First-principles data

Compound, Space group, System, Functional, Remark, Cell volume per atom [Å^3/atom], measured
CBr₄ (carbon tetrabromide), I4̄2m, at 2 GPa, SCAN+rVV10, -, 25.4, CBr4 (C2/c) at ambient pressure: volume 31.88 Å³/atom (diffraction)
C₁₀H₁₂P₂O₄, P1̄, at 1 GPa, rVV10, -, 9.8, -
Ag₁₂In₃Bi, Im3̄m, -, PET-OMAD-S (machine-learned potential), -, 18.2, -
Hg3S2Se, P63mc, +2% biaxial strain in the (0001) plane, LDA, -, 26.4, -
1T-VTe2, P-3m1, -3% biaxial strain in the (0001) plane, r2SCAN+rVV10, doubtful, 25.9, unstrained VTe2 (C2/m): volume 24.47 Å³/atom (diffraction)
ordered Mg₀.₅Zn₀.₅S₀.₅Se₀.₅, P6₃mc, -, HSE06, -, 22.9, -
Rb₃RhO₄, I4/mmm, -1% uniaxial strain along [100], PET-OMat-S (machine-learned potential), -, 20.9, -
FeNi₃, I4/mmm, -, SevenNet-l3i5 (machine-learned potential), -, 11.0, FeNi3 (Pm-3m): volume 11.14 Å³/atom (diffraction)